Computed values

MnP-type FeAs, (001) surface plane, 11.8 Å film by BEEF-vdW (remark: not the ground state) -> computed bandgap 0.00 eV [experiment: bulk FeAs (Pnma): band gap 0 eV (metallic, no gap)]
Au1 Pd6 Zn2, (010)-oriented film, about 11 Å thick ({001} on the underlying tetragonal axes), with Pt for the outermost Pd by BLYP -> work function 5.25 eV
Cd3 Se7 Zn4 in R3, neutral O interstitial defect (O_i), 28-atom cell, from the pure elements by MACE-MPA-0+D3(BJ) (machine-learned potential) -> defect formation energy -0.10 eV
Ca1 I1 P1 Sr1 in R3m, La replacing Ca (La_Ca), 1 in 7 by HSE06 hybrid DFT -> computed maximum gap around the Fermi energy 2.157 eV, computed HOMO-LUMO energy gap ΔE_HL 0.000 eV
Pd7 Te1 in Fm-3m by r2SCAN meta-GGA -> density of electronic states g(E) within roughly 0.4 eV on either side of the Fermi level 1.212 states/eV per atom
Ba1 Mo1 O6 Sb1 in P312 by PET-OMAD-S (machine-learned potential) (remark: without LO-TO splitting) -> highest Γ-point phonon frequency 671 cm⁻¹
Be1 Cl4 Cu2 in I-42m by GFN1-xTB (tight binding) -> computed maximum gap around the Fermi energy 3.136 eV, computed HOMO-LUMO energy gap ΔE_HL 3.136 eV
Cd2 P4 Sr3 in C2/m, Ge replacing P (Ge_P) (8-fold site), 1 in 16 by MS0 (remark: doubtful: it includes the strain energy of another functional's geometry) -> ΔE_sub 1.18 eV